Computed values

Q: What does DFT (PBEsol) give for Pd3Zn3As2 (No. 25)?
A: The calculated energy band gap is 0.00 eV.

Q: What does r2SCAN meta-GGA give for CoIrNi2Si8 (R-3m)?
A: The calculated energy band gap is 0.00 eV.

Task: estimate the BLYP result for BaYMn2O5 (No. 123) (+2.4% uniaxial strain along [001]) (remark: not the ground state).
Answer: calculated energy band gap 0.00 eV

Q: What does DFT (PBEsol) give for ScAlN2 (No. 12)?
A: The calculated energy band gap is 1.40 eV.

Q: What does HSE06@PBE give for AlBNP (No. 187) (+1% uniaxial strain along [11-20])?
A: The calculated energy band gap is 0.46 eV.

Q: What does GW (G0W0 from PBE) give for NaCl-type SrTe (+1.5% biaxial strain in the (001) plane)?
A: The calculated energy band gap is 2.90 eV.
When unstrained SrTe (Fm-3m) is measured, the smallest direct gap is 3.6 eV (optical spectroscopy).

Q: What does HSE06@PBE give for Mg3ZnS3Se (No. 25)?
A: The calculated energy band gap is 3.64 eV.

Q: What does PBE0 give for Ca3AsSb (Pm-3m) (+2.4% uniaxial strain along [110])?
A: The calculated energy band gap is 1.53 eV.

Q: What does PW91 give for Sr2HfPbO6 (No. 225) (at 3 GPa)?
A: The calculated energy band gap is 2.85 eV.

Q: What does HSEsol give for Na2Si2O5 (No. 123) (-1% biaxial strain in the (100) plane)?
A: The calculated energy band gap is 2.83 eV.

Task: estimate the WC result for a sheet of PbSnS2.
Answer: calculated energy band gap 1.36 eV

Task: estimate the revPBE result for Sn3S4Se2 (No. 156).
Answer: calculated energy band gap 0.84 eV

Q: What does r2SCAN meta-GGA give for CuO (No. 194) (at 2.5 GPa)?
A: The calculated energy band gap is 0.00 eV.

Task: estimate the vdW-DF2 result for Pb3GeO4 (No. 8).
Answer: calculated energy band gap 1.60 eV

Q: What does PBE0 give for BaSrTi2O6 (No. 6) (+2.4% biaxial strain in the (001) plane)?
A: The calculated energy band gap is 4.02 eV.
In experiments on Ba0.5Sr0.5TiO3 (alloy, Pm-3m), the optical gap is 3.05 eV (film, spin-coated at 5500 rpm on Si(100), annealed 850 C, reflectance Tauc plot).

Task: estimate the DFT (PBEsol) result for ZnCd2Hg3S3Te3 (Cm) (-1% biaxial strain in the (001) plane).
Answer: calculated energy band gap 0.00 eV